According to HSE, AgF2H [R-3m] has a calculated smallest direct gap of 3.502 eV.

At the DD-PBE0 level, ScAg3As2O8 [No. 12] shows a calculated smallest direct gap of 3.294 eV.

According to r²SCAN+D3(BJ), C10H4Br2N4S4 [P21/c] (at 4 GPa) has a calculated smallest direct gap of 1.344 eV.

According to HSEsol, RuIn3 [No. 136] has a calculated smallest direct gap of 1.078 eV.

At the BEEF-vdW level, Ag3GeF7 [No. 160] shows a calculated smallest direct gap of 1.155 eV.

At the HSE06+D3 level, C12H12N2Te2 [No. 2] shows a calculated smallest direct gap of 2.267 eV and a directional harmonic mean hole mass ⟨1/mh*⟩⁻¹ of 1.401 m0.

According to HSEsol, Sn2PtSe6 [No. 12] has a calculated smallest direct gap of 1.530 eV.

At the HSE06+D3 level, C16H16N2S4 [No. 2] (4 GPa) shows a calculated smallest direct gap of 2.683 eV.

According to mBEEF, orthorhombic antimony selenide has a calculated smallest direct gap of 1.135 eV. In experiments on it, the smallest direct gap is 1.22 eV.

At the B3PW91 level, In5AlGa2PAs7 [No. 6] (-4.5% (100) biaxial strain, out-of-plane dimension fixed) shows a calculated smallest direct gap of 1.402 eV.

At the GGA-PBEsol level, β-cristobalite silica [No. 122] (under +6.75% shear between [100] and [001]) shows a calculated smallest direct gap of 5.767 eV. Measurements on unstrained SiO2 (P42/mnm) find an optical gap of 8.75 eV (single crystal, 290 K, optical absorption threshold).

According to WC, Li2YScTe4 [No. 10] has a calculated smallest direct gap of 0.538 eV.

According to LDA, ordered In0.5Ga0.5Cl3 [No. 5] has a calculated smallest direct gap of 3.512 eV.

According to PBE0, In3Ga3P2As4 [P3m1] has a calculated smallest direct gap of 1.495 eV.

At the HSE level, Zn3InAlTe6 [No. 146] shows a calculated smallest direct gap of 1.933 eV and a directional harmonic mean hole mass ⟨1/mh*⟩⁻¹ of 0.388 m0.

According to HSE06+D3, W2MoSe6 [P-6m2] (at 2 GPa) has a calculated smallest direct gap of 1.845 eV and a directional harmonic mean hole mass ⟨1/mh*⟩⁻¹ of 0.799 m0.